Calculations on orthorhombic TiVO$_{4}$ in No. 30 (biaxial ε$_{∥}$ = -1.2%, (100) plane) with MACE-MPA-0 (machine-learned potential) yield a volume of 10 Å³/atom.

With r²SCAN, we obtain for L10 FeNi in P4/mmm a volume of 11 Å³/atom. As measured, it has a volume of 11.49 Å³/atom (diffraction).

Calculations on Pd2Au3Ag in C2/m (-0.5% biaxial strain in the (001) plane) with r²SCAN yield a volume of 17 Å³/atom.

With GGA-PBE, we obtain for tetragonal BaPbGe$_{2}$O$_{6}$ in No. 123 a volume of 13 Å³/atom.

With PBE+U, we obtain for monoclinic Na$_{5}$Mn$_{2}$Ni$_{5}$O$_{12}$ in No. 5 a volume of 10 Å³/atom.

Calculations on hexagonal CuZn$_{2}$O$_{3}$ in No. 186 with GGA-PBEsol yield a volume of 12 Å³/atom.

Calculations on RuCoNi2Si8 in Cmmm (at 12 GPa) with SCAN yield a volume of 12 Å³/atom.

With r²SCAN, we obtain for bcc ruthenium a volume of 14 Å³/atom. In the lab, Ru (P63/mmc) shows a volume of 13.57 Å³/atom (diffraction).

Calculations on B1 sodium chloride with PBE+D4 yield a volume of 23 Å³/atom. When it is measured, the volume is 22.43 Å³/atom (298 K, diffraction).

Calculations on cubic strontium fluoride in No. 225 with LDA yield a volume of 15 Å³/atom. When SrF2 (Fm-3m) is measured, the volume is 15.54 Å³/atom (diffraction).

Calculations on trigonal ordered Si$_{0.5}$Ge$_{0.5}$ in No. 156 (biaxial ε$_{∥}$ = +1.5%, (11$\bar{2}$0) plane) with MACE-MPA-0 (machine-learned potential) yield a volume of 22 Å³/atom.

With SevenNet-l3i5 (machine-learned potential), we obtain for orthorhombic MoAg in No. 67 (remark: doubtful: it relaxed to a cell whose proportions differ from the given one's by over 8%) a volume of 17 Å³/atom.